trigonal Yb₂O₂Te in P3̄m1, No. 164, at 3 GPa | PET-OMat-S (machine-learned potential) | K0: 116 GPa
trigonal Ba₃SrTaNbO₉ in P3m1, No. 156 | r2SCAN | theoretical direct band gap: 3.692 eV
CaNbS3 in Pm-3m | HISS | theoretical energy band gap: 0.0 eV
tetragonal MnIr₈ in I4/mmm, No. 139 | PBEsol | DOS near EF (about ±0.2 eV): 0.857 states/eV per atom | spin polarization near EF: 4.21 % | G_VRH: 232.2 GPa | Young's modulus E in the Hill approximation: 572.0 GPa | elastic tensor component C11: 692.7 GPa | elastic tensor component C12: 138.8 GPa
triclinic Li₂HAsS₄ in P1, No. 1, on the lattice of Li2HPS4 | B3LYP | theoretical direct band gap: 3.582 eV
trigonal ReSSe in P3m1, No. 156 | r²SCAN+D3(BJ) | formation energy from the elements: -0.3 eV atom⁻¹
orthorhombic Sr₂CdBi₂ in Cmc2₁, No. 36 | PBEsol | density ρ: 6.856 g cm⁻³ | nearest-neighbor distance averaged over all atoms: 3.105 Å | a-axis lattice constant: 4.862 Å | unit-cell parameter b: 18.04 Å | cell parameter along the c axis: 7.793 Å | average distance from the Cd site to its 4 nearest neighbors: 2.992 Å
Zn6SnSSe6 in R3m | TM | harmonic mean of the directional hole effective masses: 2.176 m₀
rhombohedral HfNb₄C₅ in R3̄m, No. 166 | SevenNet-l3i5 (machine-learned potential) | G_VRH: 165.1 GPa | Young's modulus E in the Hill approximation: 413.8 GPa | elastic tensor component C11: 485.6 GPa | elastic tensor component C12: 156.3 GPa | elastic tensor component C13: 193.2 GPa | elastic tensor component C33: 460.5 GPa
orthorhombic B₃N₂P in Fmm2, No. 42, at 2 GPa | rev-vdW-DF2 | mean atomic volume: 11 Å³/atom
cubic Lu₃PbC in Pm3̄m, No. 221 | HSE06 | theoretical energy band gap: 0.0 eV
trigonal NbSnPtS₆ in P3m1, No. 156, +2.25% shear strain between [1-100] and [11-20] | rev-vdW-DF2 | DOS near EF (about ±0.2 eV): 0.272 states/eV per atom | E(ε) − E(0): 1.799 meV/atom | tangential stress: 1.274 GPa
tetragonal Pt₅Ni₃ in I4̄m2, No. 119 | HSEsol | DOS near EF (about ±0.2 eV): 0.516 states/eV per atom | spin polarization near EF: -46.44 % | highest spin moment of any atom: 1.207 Bohr magnetons
tetragonal LaCoSi in P4/nmm, No. 129 | PBEsol | formation energy from the elements: -0.7 eV atom⁻¹
orthorhombic dicalcium cuprate in Immm, No. 71, at 5 GPa | r2SCAN | a-axis lattice constant: 3.184 Å | unit-cell parameter b: 3.747 Å | cell parameter along the c axis: 12.00 Å | density ρ: 4.449 g cm⁻³ | nearest-neighbor distance averaged over all atoms: 2.027 Å | distance from calcium to the closest atom in its first coordination shell: 2.281 Å; vs measured: Ca2CuO3 (Immm): a = 3.259, b = 3.779, c = 12.239 Å (diffraction, on the paper's own axes); Ca2CuO3 (Immm) at ambient pressure: density = 4.21 g/cm³ (single crystal, X-ray density)
LaMnGe in P4/nmm | HSE06 | total magnetic moment per atom: 1.3 μ_B/atom
Lu2TaNbN4O2 in Pm | PBEsol (remark: without LO-TO splitting) | top zone-centre optical mode: 854 cm-1
tetragonal MoCrPt₆ in P4/mmm, No. 123, +3% biaxial strain in the (100) plane | BEEF-vdW | DOS near EF (about ±0.2 eV): 0.859 states/eV per atom | spin polarization near EF: 43.59 % | highest spin moment of any atom: 3.282 Bohr magnetons
rhombohedral La₆TaO₁₂ in R3̄, No. 148 | SevenNet-l3i5 (machine-learned potential) | elastic tensor component C44: 47.61 GPa | Poisson's ratio (Hill): 0.324 | longitudinal wave speed cL in a polycrystal: 5.310 km/s | isotropic aggregate VS: 2.712 km/s | Debye characteristic temperature from elastic data: 357.0 K
TlAuCdS2 in P2/c | LDA | harmonic mean of the directional hole effective masses: 0.867 m₀ | G_VRH: 9.27 GPa | Young's modulus E in the Hill approximation: 25.70 GPa | Poisson's ratio (Hill): 0.387 | longitudinal wave speed cL in a polycrystal: 2.479 km/s
orthorhombic VPd₂ in Immm, No. 71, +1% biaxial strain in the (010) plane | HSE06 | mean atomic volume: 14 Å³/atom; vs measured: unstrained VPd2 (Immm): volume = 14.18 Å³/atom (diffraction)
D019 MoCo3 in P63/mmc, +1% biaxial strain in the (0001) plane, other dimensions held | PBEsol+SOC | DOS near EF (about ±0.2 eV): 0.786 states/eV per atom | highest spin moment of any atom: 0.357 Bohr magnetons | largest orbital moment magnitude on any atom: 0.013 Bohr magnetons
monoclinic ordered In₀.₄Ga₀.₆P₀.₈As₀.₂ in Cm, No. 8, at 2 GPa | PBEsol | mean atomic volume: 22 Å³/atom
tetragonal NbRh₂Zn in I4/mmm, No. 139 | PET-OMat-S (machine-learned potential) | mean atomic volume: 15 Å³/atom
cubic KTaN₂ in Fd3̄m, No. 227 | TASK | energy at which optical absorption first reaches 10 per micrometre: 3.217 eV | reflectance at 589 nm: 14.90 % | n(589 nm): 2.257 | k (589 nm): 0.000 | n(193 nm): 1.474 | k (193 nm): 0.514
rhombohedral BiMnF₆ in R3̄, No. 148 | r2SCAN | mean atomic volume: 15 Å³/atom
tetragonal Hf₄Ru₅Zn in P4/mmm, No. 123 | PBEsol | elastic tensor component C33: 391.2 GPa | elastic tensor component C44: 84.08 GPa | Poisson's ratio (Hill): 0.294 | longitudinal wave speed cL in a polycrystal: 5.087 km/s | isotropic aggregate VS: 2.748 km/s | Debye characteristic temperature from elastic data: 363.5 K
cubic MoNi₇ in Fm3̄m, No. 225, -4.5% biaxial strain in the (001) plane, other dimensions held | r2SCAN | nearest-neighbor distance averaged over all atoms: 2.391 Å | distance from molybdenum to the closest atom in its first coordination shell: 2.391 Å | longest Mo–neighbour distance in the first coordination sphere: 2.448 Å
AgMnTiS4 in Imma, +3% biaxial strain in the (001) plane | r2SCAN | a-axis lattice constant: 7.284 Å | unit-cell parameter b: 7.403 Å | cell parameter along the c axis: 10.14 Å | density ρ: 4.117 g cm⁻³ | nearest-neighbor distance averaged over all atoms: 2.436 Å | distance from manganese to the closest atom in its first coordination shell: 2.447 Å
PdCuZn4 in C2/m | BEEF-vdW | mean atomic volume: 14 Å³/atom
rhombohedral lithium nitrate in R3̄c, No. 167, +1.5% uniaxial strain along [1-100] | PBEsol | theoretical direct band gap: 3.380 eV
rhombohedral Mg₃La₄Sn in R3̄m, No. 166, on the lattice of Mg3Y4Sn | WC | DOS near EF (about ±0.2 eV): 0.823 states/eV per atom